Computed values

In the lab, Ba2PbO4 (I4/mmm) shows a band gap of 1.7 eV (tetragonal, powder). Calculations on Ruddlesden-Popper Ba2PbO4 in I4/mmm, #139 with PBEsol yield a calculated VBM–CBM gap of 1.4 eV.
With HSE06, we obtain for Li2SnN2 in P-3m1, #164 a calculated VBM–CBM gap of 3.2 eV.